crystal  space group  case  theory  remark  calculated minimum direct band gap [eV]  experiment
W3MoS4Se4  Pmm2  at 0.5 GPa  HSE06@PBE  -  1.326  -
gallium aluminum antimonide (Ga2AlSb3)  P3m1  -0.8% biaxial strain in the (0001) plane  HSE06@PBE  -  0.704  -
ordered In0.5Ga0.5AlO3  Cm  -3% biaxial strain in the (010) plane, other dimensions held  GGA-PBE  -  3.463  -
m-ZrO2  -  +0.75% biaxial strain in the (001) plane  r²SCAN  -  4.149  unstrained ZrO2 (monoclinic, P21/c): smallest direct gap 5.3 eV (electron energy loss spectroscopy)
osmium tin oxide (OsSnO)  Pmn2_1  -  HSE06@PBE  doubtful: the step to a band edge, which was taken from another method's bands, may not hold here  1.404  -
potassium yttrium hafnium selenide (KYHf2Se6)  Amm2  -  HSE06@PBE  -  1.746  -
beryllium cadmium oxide (Be3CdO4)  Pm  -  HSE06@PBE  -  3.395  -
cubic LaAlO3  Pm-3m  -  HSE06@PBE  -  5.314  LaAlO3 (R-3c): band gap 5.6 eV (single crystal, optical measurement)
PbSi7C8  P3m1  -  HSE06@PBE  -  1.655  -
PtPdS4  -  sheet, +1.5% biaxial strain in its plane  r²SCAN  -  1.316  -
lanthanum yttrium oxide (La3YO6)  Pm  -  HSE  -  5.524  -
MgGeN2  R3m  +1.5% biaxial strain in the (0001) plane  GGA-PBEsol  doubtful: the gap is so narrow that the bands may be crossed or inverted  0.059  MgGeN2 (Pna21): band gap 4.28 eV (film, optical transmittance)
NaTa3O8  Pmmn  -  HSEsol  -  4.606  -
ordered PtS1.5Se0.5  P3m1  on the lattice of Zr2S3Se  HSEsol  -  1.623  -
Al3GaN4  P3m1  at 1.5 GPa  GGA-PBE  -  3.185  Al0.75Ga0.25N (alloy, wurtzite, P63mc): band gap 5.25 eV (film, 300 K, deep-UV photoluminescence)
cesium rubidium oxide (CsRbO)  F-43m  -0.5% biaxial strain in the (001) plane  HSE06@PBE  -  3.700  -
ordered Mg0.125Zn0.875O  Pm  +1.6% biaxial strain in the (010) plane  r²SCAN  -  1.337  -
Ca2GaTaN4  P4mm  on the lattice of Sr2GaTaN4  HSE06@PBE  -  2.475  -
tin platinum sulfide (SnPtS4)  P-3m1  -  PBE0  -  2.829  -
LuScO2Br2  P4mm  -  HSE  -  5.149  -
lonsdaleite (C)  -  -  GW (G₀W₀@PBEsol)  -  6.643  C (diamond, Fd-3m): smallest direct gap 7.12 eV (onset of direct absorption, natural diamond, optical absorption)
zirconium selenide (ZrSe2)  P4_2/nmc  -  GW (G₀W₀@PBE)  -  1.036  ZrSe2 (P-3m1): smallest direct gap 1.61 eV
ordered KTa0.5Nb0.5O3  Amm2  +1.5% biaxial strain in the (001) plane, other dimensions held  HSE  -  3.086  -
lanthanum lutetium scandium oxide (La4LuSc3O12)  P-1  +2% uniaxial strain along [001], other dimensions held  HSE  -  5.856  -